{"compound": "SiC3", "space_group": "P63mc", "method": "DFT-HSE06", "calculated minimum direct band gap [eV]": 2.24}
{"compound": "cubic CsRbTlAsTe3", "space_group": "P213", "method": "r²SCAN+rVV10", "heat of formation [eV/atom]": -0.69}
{"compound": "RePtBe4", "space_group": "F-43m", "method": "DFT-HSE06", "calculated VBM–CBM gap [eV]": 0.00}
{"compound": "ZrTiO4", "space_group": "C2", "method": "DFT-r2SCAN", "net magnetic moment μ [Bohr magnetons per atom]": 0.00}
{"compound": "Cu3TaTe4", "space_group": "P-43m", "system": "temperature: 300, bands: hse06, carriers: holes, doping: 19", "method": "AMSET without the carriers' screening of phonons (r²SCAN's bands fitted to HSE06's, with spin-orbit coupling)", "hole mobility at 300 K (AMSET) [cm²/(V s)]": 643, "AMSET hole mobility along the second-best axis at 300 K [cm²/(V s)]": 643, "relative contribution of polar optical phonons to hole scattering in the pure crystal at 300 K [%]": 89, "Fröhlich scattering rate for holes in the pristine material at 300 K [per ps]": 5.5, "AMSET carrier mobility at a p-type doping level of 10¹⁹ cm⁻³ and T = 300 K [cm²/(V s)]": 212, "AMSET electrical conductivity at 300 K for a hole concentration of 10¹⁹ cm⁻³ [S/cm]": 340}
{"compound": "paramontroseite VO2", "space_group": "Pnma", "method": "r²SCAN, with independent particles", "film extinction coefficient at 365 nm": 0.66, "n_film(365 nm)": 2.82}
{"compound": "orthorhombic KHg2AlTe4", "space_group": "C2221", "system": "(010) face", "method": "DFT-r2SCAN", "ionization energy [eV]": 4.70}
{"compound": "orthorhombic Nb2MoSiTe6", "space_group": "Pnma", "system": "temperature: 300", "method": "Boltzmann equation in r²SCAN+rVV10", "orientation-averaged phonon thermal conductivity at 300 K from r²SCAN Boltzmann transport calculations [W/(m K)]": 10.05, "smallest eigenvalue of the κ_L tensor at 300 K (r2SCAN-BTE) [W/(m K)]": 1.52, "ratio of the largest to the smallest principal lattice thermal conductivity at 300 K in r2SCAN with van der Waals interactions": 10.1, "r2SCAN+vdW average phonon linewidth-to-frequency ratio at 300 K [%]": 0.7, "relative coherence contribution to the lattice thermal conductivity at 300 K (BTE, r2SCAN) [%]": 1.00}
{"compound": "trigonal Ge4S5", "space_group": "P-3m1", "method": "DFT-PBEsol", "net magnetic moment μ [Bohr magnetons per atom]": 0.00}
{"compound": "orthorhombic Zn2In2RhVO9", "space_group": "Cmcm", "method": "DFT-HSE06", "remark": "with a line 75% as strong at 816 cm⁻¹", "ω of the strongest Raman line (ω > 50 cm⁻¹, HSE06) [cm⁻¹]": 892}
{"compound": "monoclinic Zn2InOF5", "space_group": "P21", "method": "r²SCAN+rVV10", "cell volume per atom [Å3/atom]": 12.3}
{"compound": "thortveitite-type Y2Si2O7", "method": "r²SCAN, quasi-harmonic to first order", "mean linear thermal expansion coefficient at 300 K from r2SCAN [ppm/°C]": 1.7, "average linear thermal expansion coefficient from 300 to 1000 K calculated with r2SCAN [ppm/°C]": 2.9, "average Grüneisen parameter at 300 K (r2SCAN)": 0.34, "thermal pressure coefficient αK_T at 300 K calculated with r²SCAN [MPa/K]": 0.74, "lab value": "linear thermal expansion coefficient = 4 10⁻⁶/K (powder, 293.15 to 1473.15 K, high-temperature X-ray diffraction)"}
{"compound": "rhombohedral AuScO2", "space_group": "R-3m", "method": "DFT-HSE06", "calculated minimum direct band gap [eV]": 2.95, "mass density [g/cm3]": 8.23, "decomposition energy (negative if stable) [meV per atom]": 18}
{"compound": "tetragonal Pd2AgZn", "space_group": "P4/mmm", "method": "DFT-r2SCAN", "mass density [g/cm3]": 10.67, "decomposition energy (negative if stable) [meV per atom]": -9, "cohesive energy of the solid [eV/atom]": 3.51, "D(E_F) [per eV per atom]": 0.23}
{"compound": "hexagonal ZrTa2B6", "space_group": "P6/mmm", "method": "DFT-r2SCAN", "mass density [g/cm3]": 10.09, "decomposition energy (negative if stable) [meV per atom]": 30, "cohesive energy of the solid [eV/atom]": 7.35, "D(E_F) [per eV per atom]": 0.21}
{"compound": "tetragonal Ta3Tc", "space_group": "P4/nmm", "method": "DFT-r2SCAN", "net magnetic moment μ [Bohr magnetons per atom]": 0.00}
{"compound": "trigonal Al3Ti4N7", "space_group": "P3m1", "system": "spin-orbit: if heavy", "method": "linear response in r²SCAN", "electron-phonon coupling constant λ": 1.30}
{"compound": "tetragonal NaCuIn2Te4", "space_group": "I-4", "system": "temperature: 600, bands: hse06, carriers: holes, doping: 19", "method": "strained cells' stresses (r²SCAN)", "longitudinal modulus M passed to AMSET [GPa]": 50}
{"compound": "sillenite Bi12GeO20", "system": "(310) face", "method": "DFT-r2SCAN", "surface energy σ [J/m^2]": 0.56}
{"compound": "YAl7N8", "space_group": "P3m1", "method": "DFT-r2SCAN", "mass density [g/cm3]": 3.59, "decomposition energy (negative if stable) [meV per atom]": 128, "cohesive energy of the solid [eV/atom]": 5.77}
{"compound": "tetragonal Ac5HgCI", "space_group": "I4mm", "method": "DFT-r2SCAN", "cell volume per atom [Å3/atom]": 36.0}
{"compound": "orthorhombic MgTcRuB2", "space_group": "Pmc21", "method": "DFT-PBEsol", "bulk elastic modulus [GPa]": 241}
{"compound": "Li3Ca2NbP4", "space_group": "P-3m1", "method": "DFT-r2SCAN", "cell volume per atom [Å3/atom]": 20.4}
{"compound": "Zn2AuAlTe4", "space_group": "Pmn21", "method": "DFT-HSE06", "calculated VBM–CBM gap [eV]": 1.81}
{"compound": "Ag2Te17", "space_group": "C2", "system": "temperature: 600, bands: hse06, carriers: electrons, doping: 19", "method": "r²SCAN's bands fitted to HSE06's (with spin-orbit coupling)", "band gap used in the calculation (HSE06 with spin-orbit coupling) [eV]": 0.71}
{"compound": "monoclinic Bi2AsS2", "space_group": "C2/m", "method": "r²SCAN+rVV10", "cell volume per atom [Å3/atom]": 25.7}
{"compound": "Sr6YAl(BO3)6", "space_group": "R-3", "method": "r²SCAN, without spin-orbit coupling, averaged at 300 K", "average hole effective mass [mₑ]": 18.21}
{"compound": "tetragonal Cu3GaS4", "space_group": "I-42m", "method": "DFT-r2SCAN", "smallest principal plasma frequency ħω_p [eV]": 3.61, "intermediate principal plasma energy normalized to the largest": 1, "integrated solar absorptance A_sol of an optically flat surface [%]": 51, "visible light transmittance of a film 10 nm thick [%]": 91, "−Re(ε)/Im(ε) at a wavelength of 633 nm": 0.00, "reflectance at 633 nm [%]": 14}
{"compound": "Ho3MnNi4Sb4", "space_group": "P-43m", "method": "DFT-r2SCAN", "mass density [g/cm3]": 8.77, "decomposition energy (negative if stable) [meV per atom]": 62, "D(E_F) [per eV per atom]": 0.27}
{"compound": "tetragonal Sc2HfTaCN3", "space_group": "P4mm", "system": "spin-orbit: if heavy", "method": "Ziman's formula (on r²SCAN's electron-phonon coupling, with PBEsol's spin-orbit correction)", "d ln ρ_e-ph/dT at T = 300 K (r2SCAN, SOC-corrected where applicable) [% per K]": 0.425}
{"compound": "monoclinic In3S2", "space_group": "C2/m", "method": "DFT-r2SCAN", "heat of formation [eV/atom]": -0.52}
{"compound": "tetragonal HgAl2SiAs4", "space_group": "P-42m", "method": "r²SCAN+rVV10", "mass density [g/cm3]": 5.21, "decomposition energy (negative if stable) [meV per atom]": 79, "cohesive energy of the solid [eV/atom]": 3.43}